{"formula": "cubic InIr2Mg", "sg": "Fm-3m", "xc": "PET-OMat-S (machine-learned potential)", "formation energy [eV per atom]": -0.25}
{"formula": "monoclinic aluminum niobate", "case": "uniaxially strained by +3% along [010], zero transverse strain", "xc": "r2SCAN", "remark": "without LO-TO splitting", "highest optical phonon frequency at Γ [cm^-1]": 919}
{"formula": "LT-zirconium molybdate", "case": "under uniaxial strain of -1% in the [001] direction", "xc": "r2SCAN", "remark": "without LO-TO splitting", "highest optical phonon frequency at Γ [cm^-1]": 1016}
{"formula": "orthorhombic ScZrY2P2", "sg": "Immm", "xc": "HSE06", "formation energy [eV per atom]": -1.15}
{"formula": "SnGe5Si2", "sg": "Cmm2", "case": "+4.5% biaxial strain in the (001) plane, other dimensions held", "xc": "vdW-DF2", "DOS near E_F (about ±0.2 eV) [states/eV per atom]": 0.098, "strain energy E_s [meV atom⁻¹]": 31.07, "mean biaxial stress (tension positive) [GPa]": 3.822}
{"formula": "beta-magnesium pyrovanadate", "case": "-3% biaxial strain in (010), no Poisson relaxation", "xc": "PBEsol", "lowest optical-branch frequency at the BZ center (negative for an imaginary mode) [cm^-1]": 75.27, "one-third of the trace of the high-frequency dielectric tensor": 4.189, "n_avg (long-wavelength limit, mean over directions)": 2.047}
{"formula": "orthorhombic NbTaLi2O6", "sg": "Amm2", "xc": "revPBE0+SOC", "computed E_g (direct) [eV]": 5.898}
{"formula": "BiSeBr", "sg": "P63mc", "xc": "LDA", "remark": "without LO-TO splitting", "highest optical phonon frequency at Γ [cm^-1]": 195, "expt.": "BiSeBr (Pnma): highest zone-centre phonon 180 cm⁻¹ (film, Raman)"}
{"formula": "Be2AgGaSe4", "sg": "I-42m", "xc": "MACE-MPA-0+D3(BJ) (machine-learned potential)", "lowest optical-branch frequency at the BZ center (negative for an imaginary mode) [cm^-1]": 58.55}
{"formula": "tetragonal Al3NAs2", "sg": "I-4m2", "case": "at 4 GPa", "xc": "PET-OMat-S+D3(BJ) (machine-learned potential)", "volume per atom [A^3/atom]": 16.9}
{"formula": "KNaZn2P2", "sg": "P4mm", "xc": "PBEsol", "remark": "doubtful", "one-third of the trace of the high-frequency dielectric tensor": 8.916, "n_avg (long-wavelength limit, mean over directions)": 2.986}
{"formula": "tetragonal AgAuCa2", "sg": "P4/mmm", "xc": "HSE06", "computed bandgap energy [eV]": 0.00}
{"formula": "tetragonal Al3Ta2", "sg": "P4/m", "xc": "r2SCAN", "DOS near E_F (about ±0.2 eV) [states/eV per atom]": 0.406}
{"formula": "orthorhombic Mo2TiSb", "sg": "Ama2", "xc": "HSE06", "DOS near E_F (about ±0.2 eV) [states/eV per atom]": 0.421}
{"formula": "cubic BiIn4Sb3", "sg": "P-43m", "case": "under uniaxial strain of +0.8% in the [001] direction", "xc": "MACE-MPA-0 (machine-learned potential)", "volume per atom [A^3/atom]": 37.0}
{"formula": "K2Cd2OSe2", "sg": "C2/m", "case": "-3% biaxial strain in the (010) plane", "xc": "r2SCAN+rVV10", "strain energy E_s [meV atom⁻¹]": 8.062, "mean biaxial stress (tension positive) [GPa]": -1.804}
{"formula": "rhombohedral HgZn3Te4", "sg": "R3m", "xc": "PBEsol", "volume per atom [A^3/atom]": 29.5}
{"formula": "orthorhombic AlGa3Sb3N", "sg": "Pmm2", "xc": "PBEsol", "DOS near E_F (about ±0.2 eV) [states/eV per atom]": 0.133, "isotropic shear modulus μ (Hill approximation) [GPa]": 32.02, "VRH-averaged elastic modulus E [GPa]": 82.05, "Poisson's ratio ν_H in the Hill approximation": 0.281, "v_L (polycrystal) [km s⁻¹]": 4.321, "S-wave velocity of the polycrystalline material [km s⁻¹]": 2.384}
{"formula": "gallium antimonide", "case": "biaxially strained by +2% in the (001) plane", "xc": "r2SCAN", "strain energy E_s [meV atom⁻¹]": 6.333, "mean biaxial stress (tension positive) [GPa]": 1.713}
{"formula": "monoclinic Rh2IrSi2", "sg": "C2/m", "xc": "MACE-MPA-0 (machine-learned potential)", "highest Γ-point phonon frequency of the simulation cell [cm^-1]": 410.8, "energy relative to the composition-weighted average of Ir3Si2 and Rh3Si2 in their P-3m1 forms [meV atom⁻¹]": 3.857}
{"formula": "orthorhombic Cu4LaCa", "sg": "Imm2", "xc": "r2SCAN", "density [g/cm^3]": 6.284, "avg. NN distance r_NN [Å]": 2.675, "lattice parameter a [Å]": 4.358, "lattice parameter b [Å]": 7.146, "lattice parameter c [Å]": 7.350, "average Cu-site bond length (10 nearest neighbors) [Å]": 2.894}
{"formula": "Cs2AuPbF6", "sg": "Fm-3m", "xc": "SevenNet-l3i5 (machine-learned potential)", "v_L (polycrystal) [km s⁻¹]": 3.058, "S-wave velocity of the polycrystalline material [km s⁻¹]": 1.205, "θ_D from elastic constants [K]": 147.0}
{"formula": "trigonal Mo2Ti2S5Se3", "sg": "P3m1", "case": "under +3.38% shear between [11-20] and [1-100]", "xc": "r2SCAN+D3(BJ)", "lowest optical-branch frequency at the BZ center (negative for an imaginary mode) [cm^-1]": 16.17}
{"formula": "Hf2TiN", "sg": "Immm", "xc": "PBEsol", "Poisson's ratio ν_H in the Hill approximation": 0.280, "v_L (polycrystal) [km s⁻¹]": 5.046, "S-wave velocity of the polycrystalline material [km s⁻¹]": 2.788, "θ_D from elastic constants [K]": 367.9}